SevenNet-0 (machine-learned potential) gives trigonal cesium hexafluororhenate(IV) (P$\bar{3}$m1) a V/N of 20.0 Å³/atom.

DFT-r2SCAN gives tetragonal AuV (P4/mmm) (ε_[001] = +1.5%, uniaxial) (remark: doubtful) a DOS within ~0.2 eV of E$_F$ of 1.175 states/eV per atom and a uniaxial normal stress (compression negative) of 1.254 GPa.

DFT (LDA) gives tetragonal CuRh$_2$Hf (P4/mmm) a DOS within ~0.2 eV of E$_F$ of 0.830 states/eV per atom and an average Fermi velocity of 3.045 10⁵ m/s.

r2SCAN+rVV10 gives trigonal GePt$_2$S$_4$Se$_2$ (P3m1) (at the lattice parameters of SnPt$_2$S$_4$Se$_2$) a median of the optical transition energies of 2.944 eV.

HLE17 gives orthorhombic sulfuryl chloride (Fdd2) (at p = 4 GPa) (remark: doubtful) a harmonic mean of the directional hole effective masses of 4.956 m_0.

SevenNet-l3i5 (machine-learned potential) gives tetragonal PdNi$_4$La$_2$Si$_3$ (P$\bar{4}$m2) a shear modulus (VRH average) of 26.30 GPa, a Young's modulus (Voigt–Reuss–Hill average) of 73.53 GPa, an elastic stiffness constant C$_{11}$ of 157.5 GPa, an elastic stiffness constant C$_{12}$ of 87.50 GPa, an elastic stiffness constant C$_{13}$ of 106.9 GPa and an elastic stiffness constant C$_{33}$ of 164.3 GPa.

DFT-r2SCAN gives hexagonal GaNbHfC (P$\bar{6}$m2) (at the lattice parameters of TiNbGaC) a DOS within ~0.2 eV of E$_F$ of 0.226 states/eV per atom, a shear modulus (VRH average) of 137.1 GPa, a Young's modulus (Voigt–Reuss–Hill average) of 346.8 GPa, an elastic stiffness constant C$_{11}$ of 416.5 GPa, an elastic stiffness constant C$_{12}$ of 158.9 GPa and an elastic stiffness constant C$_{13}$ of 170.5 GPa.

SOGGA predicts that Y3IrAl3SnGe (P-6) (+1.5% uniaxial strain along [11-20], other dimensions held) has a DOS within ~0.2 eV of E$_F$ of 0.270 states/eV per atom.

DFT (LDA) predicts that YCrFeCoC (Pmmm) has a DOS within ~0.2 eV of E$_F$ of 0.956 states/eV per atom, an electron spin polarization in an energy window around E$_F$ of -8.95 % and a max. atomic spin moment m$_s$ of 1.080 Bohr magnetons.

SOGGA gives Mg8TiSi3S16 (Pm) an average electron effective mass of 2.57 m_0.

rev-vdW-DF2 gives HfTe5 (Cmcm) (-1.5% uniaxial strain along [001]) a V/N of 33.0 Å³/atom. In experiments on unstrained HfTe5 (Cmcm), the volume is 32.95 Å³/atom (diffraction).

DFT-r2SCAN predicts that tetragonal CrSrO$_2$ (P4/mmm) (remark: not the ground state; doubtful) has a V/N of 14.0 Å³/atom.